DFT results

* (100) BaNi2AsP surface (space group I4mm, tetragonal), 7.9 Å thick film: WC work function 3.67 eV
* L12 TiAl3 (space group Pm-3m, cubic): EAM (force field) (remark: doubtful: the cell and its end members may not have kept one structure) energy of mixing from Al and Ti in the Fm-3m structure -306.3 meV/atom
* SrCd2Sb2 (space group P-3m1, trigonal): DFT (PBEsol) volume 29.7 Å³/atom [measured: volume = 30.04 Å³/atom (diffraction)]
* SnPt2Se6 (space group C2/m): PBE+D3(BJ) (remark: doubtful: the average over energy may be far from the value at the Fermi level itself, and can even change the other way) density of states within about 0.4 eV of the Fermi level 0.071 states/eV per atom
* Sc3InN4 (space group Pm-3m): DFT (r2SCAN) calculated band gap 0.84 eV
* Ta3NbC4 (space group Pm-3m, cubic): DFT (PBE) volume 11.2 Å³/atom
* (110) Si2SnGe surface (space group P4/mmm, tetragonal), 8.2 Å thick film: DFT (PBEsol) work function 4.38 eV
* HP3-SiS2, neutral Si self-interstitial, Si-rich environment, 30 atoms per supercell: PBE+D3(BJ) (remark: doubtful: it includes the strain energy of another functional's geometry) formation energy 2.74 eV